First-principles data

- ZrTl [P4/mmm]: phonons alone in r2SCAN, at 300 K electron λ_mfp (300 K, r2SCAN) 9.6 nm
- NaMnSb [P4/nmm]: DFT (r2SCAN) computed VBM–CBM gap 1.2 eV
- K3Sc2V3O12 [P2_13]: DFT (r2SCAN) E_f -2.8 eV/atom
- WTeO5 [P21]: hybrid DFT (HSE06) computed smallest direct band-gap energy Eg,dir 3.52 eV
- AuBr [P4_2/ncm]: HSE06+D3 volume 27 A^3/atom [experiment: volume = 28.02 Å³/atom (diffraction)]
- Cd2NF [I4_1/amd]: r2SCAN+rVV10 net magnetic moment μ 0.0 μ_B/atom
- KPb3SbTe5 [C2/m]: DFT (r2SCAN) high-frequency dielectric constant 17.48
- Li3InN2 [Ia-3]: hybrid DFT (HSE06) computed smallest direct band-gap energy Eg,dir 2.34 eV, theoretical density 4.27 g/cm3, formation energy with respect to competing phases -54 meV/atom